Simulation summary

[PBE+D3(BJ)] WS2, ultrathin sheet, two layers, turned 180°, S over S: unit-cell parameter a = 3.156 angstrom, average nearest-neighbor distance = 2.410 angstrom, separation of the outermost nuclei along the surface normal = 9.798 angstrom, distance between the centres of the two layers = 6.643 angstrom
[DFT-PBE] Mn2CuCoSnGe [P-6m2, no. 187], 1 + 1 superlattice: calculated electronic band gap = 0.00 eV
[DFT-PBE] diamond cubic Si: unit-cell parameter a = 5.468 angstrom, ρ = 2.282 g/cm³, average nearest-neighbor distance = 2.368 angstrom, average distance between Si and its 4 nearest neighbours = 2.368 angstrom [observed: a = 5.43 Å (298 K), density 2.33 g/cm³ (bulk)]
[DFT-PBEsol] TiVSiGe [Pmmn], 1 + 1 superlattice: atomic volume = 14.2 Å³/atom
[DFT-PBEsol] Sr4As2O [I4/mmm]: atomic volume = 26.9 Å³/atom
[r²SCAN+rVV10] GeBiSbTe4, ultrathin sheet (remark: doubtful): conduction band minimum below the vacuum level = 4.78 eV
[DFT-PBE] ordered EuSe0.5Te0.5 [P4/mmm, no. 123]: density of electronic states g(E) within roughly 0.4 eV on either side of the Fermi level = 0.173 states/eV per atom, spin polarization near E_F = 83.51 %, maximum local spin moment = 7.029 μ_B
[DFT-r2SCAN] CaAlIn [P-4m2, no. 115], 2 + 2 superlattice: ρ = 4.197 g/cm³, average nearest-neighbor distance = 3.009 angstrom, unit-cell parameter a = 5.872 angstrom, c = 8.348 angstrom, average distance between Al and its 6 nearest neighbours = 2.881 angstrom, average distance between In and its 6 nearest neighbours = 3.003 angstrom
[DFT-HSE06] WSTe, sheet, two layers, parallel, S over W: calculated direct band gap = 1.072 eV
[DFT-PBEsol] ordered AlSb0.5As0.5 [P-4m2, no. 115], 1 + 1 superlattice: m_h* (harmonic average over directions) = 0.174 m_e, Hill-averaged shear modulus G_H = 32.96 GPa, E_VRH = 83.15 GPa, Poisson's ratio from the Hill-averaged bulk and shear moduli = 0.262, Vickers hardness (empirical model) = 4.977 GPa, v_L (polycrystal) = 5.115 km/s
[r²SCAN+rVV10] InTe, sheet, two layers, turned 180°, Te over In: conduction band minimum below the vacuum level = 4.06 eV
[r²SCAN+D3(BJ)] SnZnTe2, ultrathin sheet, two layers, parallel, Te over Zn (remark: doubtful): conduction band minimum below the vacuum level = 5.59 eV
[GFN1-xTB (tight binding)] ZrSe2 [P-3m1] (remark: doubtful: it relaxed to a cell whose proportions differ from the given one's by over 8%): calculated electronic band gap = 0.02 eV [observed: band gap 1.2 eV (1T)]
[AM05] MnNiSeTe [P3m1, no. 156]: atomic volume = 17.5 Å³/atom
[DFT-PBE] WO3 [P4/nmm]: unit-cell parameter a = 5.343 angstrom, c = 4.015 angstrom, ρ = 6.718 g/cm³, average nearest-neighbor distance = 1.830 angstrom, average distance between W and its 5 nearest neighbours = 1.878 angstrom [observed: a = 5.303, c = 3.935 Å (diffraction); WO3 (monoclinic, P21/c): density 7.2 g/cm³]
[DFT (LDA)] GaTe, ultrathin sheet, two layers, turned 180°, Te over a hollow: conduction band minimum below the vacuum level = 4.31 eV
[PBE+D3(BJ)] W4Se7S [Cm]: E_form = -0.60 eV per atom
[DFT-r2SCAN] SrCaN [P2/m, no. 10], 1 + 1 superlattice: E_form = -0.80 eV per atom
[optB86b-vdW] Sc2TaVAl2As2 [Pm, no. 6], 2 + 2 superlattice (remark: doubtful: it includes the strain energy of another functional's geometry): E_form = -0.43 eV per atom
[DFT-PBE] Zn2C2Co3Ni3 [R-3m, no. 166], 1 + 1 superlattice: ρ = 7.995 g/cm³, average nearest-neighbor distance = 2.027 angstrom, unit-cell parameter a = 5.306 angstrom, c = 12.97 angstrom, average distance between Ni and its 2 nearest neighbours = 1.890 angstrom, average distance between Co and its 2 nearest neighbours = 1.860 angstrom
[PET-OMat-S (machine-learned potential)] MoGeSi [Cmcm]: atomic volume = 14.4 Å³/atom
[DFT-HSE06] InS, sheet, two layers, turned 180°, S over a hollow: calculated electronic band gap = 2.23 eV
[DFT-PBEsol] Heusler Co2MnSb: magnetic moment per atom = 1.50 Bohr magnetons per atom
[RPBE] HfTiCN [P3m1, no. 156], 3 + 3 superlattice (remark: doubtful: it includes the strain energy of another functional's geometry): E_form = -1.00 eV per atom
[DFT (LDA)] H2Cd2O2BrCl [P3m1, no. 156], 3 + 3 superlattice (remark: doubtful: it includes the strain energy of another functional's geometry): E_form = -1.28 eV per atom
[PBE+D3(BJ)] ordered ZrBr1.5Cl1.5 [P-62m, no. 189] (remark: doubtful): density of electronic states g(E) within roughly 0.4 eV on either side of the Fermi level = 0.298 states/eV per atom
[PBE+D3(BJ)] MoSTe [R3m, no. 160]: atomic volume = 20.4 Å³/atom
[EAM (force field)] bcc Fe [Im-3m]: atomic volume = 11.8 Å³/atom [observed: volume 11.73 Å³/atom (diffraction)]
[DFT (LDA)] InGaS2, sheet, two layers, turned 180°, S over a hollow: calculated electronic band gap = 1.43 eV
[DFT-PBE] ordered Zr0.5Ti0.5Ge [Pmma, no. 51] (remark: doubtful: it includes the strain energy of another functional's geometry): E_form = -0.51 eV per atom
[rev-vdW-DF2] WTe2, sheet, two layers, parallel, Te over Te: conduction band minimum below the vacuum level = 3.82 eV
[AM05] ordered HfNI0.5Br0.5, ultrathin sheet, two layers, parallel, I over Hf (remark: doubtful): conduction band minimum below the vacuum level = 4.82 eV